Calculated properties

In3AlP4 [P-43m], -1.2% equibiaxial strain in (001) by GW (G0W0@PBEsol) → computed E_gap 1.77 eV [measured: In3AlP4 (alloy, P63mc): band gap 2.05 eV (nanostructure, 300 K, cathodoluminescence)]
SnHf3O8 [P3m1], +1% biaxial strain in the (0001) plane by CHGNet 0.3.0+D3(BJ) (machine-learned potential) → cell volume per atom 30.1 Å³/atom
TiSTe, sheet, +3% uniaxial strain along a shortest lattice vector by BLYP (remark: doubtful) → electron affinity χ 4.64 eV
Ga2PSb [F-43m] by GGA-PBE → mass density 4.793 g/cm³, mean nearest-neighbour distance 2.482 Å, lattice constant a 11.74 Å
zinc-blende GaP by r²SCAN → shear modulus (VRH average) 59.25 GPa, E_Hill 145.2 GPa, C11 143.1 GPa, C12 60.52 GPa, C44 75.51 GPa [measured: shear modulus 56.5 GPa, Young's modulus 142 GPa, C11 142 GPa (293 K), C12 62 GPa (cubic), C44 70.5 GPa (cubic, single crystal)]
Na6PBi [P-6m2], +2.25% equibiaxial strain in (0001) by GGA-PBEsol → cell volume per atom 27.9 Å³/atom
Ba4CaZr5O15 [Cmmm] by LDA (remark: doubtful: it includes the strain energy of another functional's geometry) → formation energy from the elements -3.64 eV per atom
NaPO3 [R3m], fixed AgPO3 cell by GW (G0W0@PBE) → computed direct band gap 6.181 eV
ZnSnAs2 [I-42d], fixed ZnGeAs2 cell by PET-OMat-S (machine-learned potential) → compression modulus 87 GPa
Si3GeC2 [Cc], -1.2% biaxial strain in the (001) plane by CHGNet 0.3.0 (machine-learned potential) → energy difference ΔE with respect to the unstrained lattice 3.265 meV/atom, average in-plane stress (σxx + σyy)/2 (tensile > 0) -3.358 GPa
Si2CGe [P3m1], +2% equibiaxial strain in (10-10) by r²SCAN → DOS within ~0.2 eV of EF 0.214 states/eV per atom
NaMgAs [P4/nmm], +1.2% equibiaxial strain in (001) by GGA-PBE → strain component in the direction normal to (001) -0.742 %
CdZnS2 [P3m1] by vdW-DF-cx → computed direct band gap 1.475 eV
Zr2Rh4AlBi [R-3m] by PET-OMAD-S (machine-learned potential) (remark: without LO-TO splitting) → highest Γ-point phonon frequency 344 1/cm
SnGeHfSiO8 [Imm2] by HSE → computed E_gap 3.80 eV
KAgSiF6 [F-43m] by GGA-PBE (remark: doubtful) → directionally averaged hole effective mass (harmonic mean) 5.462 m₀